{"compound": "MnGaGe", "space_group": "P4/nmm", "method": "DFT (PBEsol)", "DOS near E_F (about ±0.2 eV) [states/eV per atom]": 0.638, "spin polarisation near the Fermi level [%]": -54.42, "maximum site-projected spin moment [μ_B]": 1.762, "magneto-crystalline anisotropy energy per atom (positive values indicate an easy axis) [meV/atom]": 0.085, "uniaxial magnetocrystalline anisotropy constant K_u (positive for easy axis) [MJ/m³]": 0.948, "orbital magnetic moment μ_L of the most magnetic species [μ_B]": 0.021, "measured": "ordered moment = 1.66 μB (Cu2Sb type, for Mn, M(I) site)"}
{"compound": "fcc Co", "system": "uniaxially strained by -3% along [001]", "method": "DFT (PBEsol)", "DOS near E_F (about ±0.2 eV) [states/eV per atom]": 1.135, "average v_F [10⁵ m/s]": 3.741, "spin polarisation near the Fermi level [%]": -73.54, "maximum site-projected spin moment [μ_B]": 1.684, "strain energy E_s [meV/atom]": 5.089, "applied uniaxial stress (σ > 0 for tension) [GPa]": -4.800, "measured": "Co (cubic close-packed (fcc), nanocrystalline, Fm-3m): ordered moment = 1.8 μB (film, 21.6 nm, for Co, 300 K, SQUID magnetometry)"}
{"compound": "fluorite-type AuIn2", "system": "uniaxially strained by +1.5% along [111]", "method": "WC", "DOS near E_F (about ±0.2 eV) [states/eV per atom]": 0.347, "average v_F [10⁵ m/s]": 11.48}
{"compound": "Sc4RuCo", "space_group": "I422", "system": "at 4 GPa", "method": "rev-vdW-DF2", "DOS near E_F (about ±0.2 eV) [states/eV per atom]": 1.038}